{"compound": "RuTaNbC", "space_group": "P-6m2", "method": "r²SCAN+SOC", "remark": "doubtful: it includes the strain energy of another functional's geometry", "energy of formation [eV/atom]": -0.46}
{"compound": "HfNbC2", "space_group": "P-3m1", "method": "r2SCAN meta-GGA", "remark": "without LO-TO splitting", "top optical phonon [cm-1]": 650}
{"compound": "Be2TeS", "space_group": "P-4m2", "method": "PBE0@PBE", "calculated band gap [eV]": 2.98}
{"compound": "B2 cobalt aluminide", "space_group": "Pm-3m", "system": "at 15 gigapascals", "method": "PW91", "calculated band gap [eV]": 0.00, "measured": "CoAl (Pm-3m) at ambient pressure: band gap 0 eV (metallic, no gap)"}
{"compound": "D022-Ga3Ti", "system": "biaxially strained by +1% in the (001) plane, cell otherwise fixed", "method": "GGA-PBEsol", "phonon-limited resistivity at 300 K [μΩ cm]": 13.0}
{"compound": "NiAs-type titanium monosulfide", "method": "r2SCAN meta-GGA", "density of states within about 0.2 eV of the Fermi level [states/eV per atom]": 0.629, "mean Fermi velocity [10⁵ m/s]": 2.706}
{"compound": "B2AsSb", "space_group": "P-4m2", "system": "(001) plane strained biaxially by +1.2%", "method": "GGA-PBEsol", "lattice constant a [Å]": 3.574, "lattice constant c [Å]": 4.982, "density [g/cm³]": 5.697, "mean distance to the nearest neighbour [Å]": 2.151, "shortest distance from B to its first shell of neighbours [Å]": 2.122, "longest distance from B to its first shell of neighbours [Å]": 2.237}
{"compound": "Rb4ICl3", "space_group": "Pm-3m", "method": "SCAN", "remark": "doubtful: it includes the strain energy of another functional's geometry", "energy of mixing from RbCl and RbI in the Fm-3m structure [meV/atom]": 46.69}
{"compound": "half-Heusler NiTiGe", "space_group": "F-43m", "system": "at 12 gigapascals", "method": "DFT-LDA", "calculated smallest direct gap [eV]": 1.363}
{"compound": "L12 scandium trialuminide", "method": "GGA-PBE", "bulk modulus [GPa]": 87, "measured": "bulk modulus 99 GPa (L1_2, 298 K)"}
{"compound": "In", "space_group": "I4/mmm", "system": "+1% uniaxial strain along [100]", "method": "r2SCAN meta-GGA", "remark": "doubtful", "energy relative to the unstrained cell [meV/atom]": -0.400}
{"compound": "LiNbO2", "space_group": "P63/mmc", "system": "at 4 GPa", "method": "GGA-PBEsol", "change in volume [%]": -2.416}
{"compound": "AlB2-type magnesium diboride", "space_group": "P6/mmm", "method": "GGA-PBEsol", "remark": "doubtful", "phonon-limited resistivity at 300 K [μΩ cm]": 5.9, "measured": "resistivity 9.6 μΩ cm (polycrystal, 300 K)"}
{"compound": "ZrMoC", "space_group": "I41md", "system": "on the lattice of TiMoC", "method": "optB88-vdW", "density of states within about 0.2 eV of the Fermi level [states/eV per atom]": 0.545}
{"compound": "α-germanium telluride", "space_group": "R3m", "system": "(0001) plane strained biaxially by +1.2%", "method": "GGA-PBE", "volume [Å³/atom]": 28.2, "measured": "unstrained GeTe (Fm-3m): volume 26.81 Å³/atom (diffraction)"}
{"compound": "2H-silicon carbide", "space_group": "P63mc", "system": "-1.2% strain applied along the [0001] axis", "method": "PET-MAD-S 1.6 (machine-learned potential)", "volume [Å³/atom]": 10.3, "measured": "unstrained SiC (P63mc): volume 10.34 Å³/atom (diffraction)"}